Calculated properties

tetragonal C$_2$ZnN$_2$ (I$\bar{4}$2d), at 4 GPa by sX-LDA → calculated band gap E$_g$ 6.8 eV
Hf5RhRu4 (P4/mmm) by HSE06 hybrid DFT → calculated band gap E$_g$ 0.0 eV
orthorhombic Ta$_2$MoO$_8$ (Cmmm) by HSE06 hybrid DFT → calculated band gap E$_g$ 0.7 eV
orthorhombic inverse perovskite Sr$_3$SiO, (001)-plane biaxial strain: +2.4%, cell clamped out of plane by HSE06 hybrid DFT → calculated band gap E$_g$ 0.9 eV; vs experimental value: Sr3SiO (Pnma): optical gap = 0.84 eV (from a Tauc plot for a direct gap, at room temperature, by diffuse reflectance, on a pressed powder)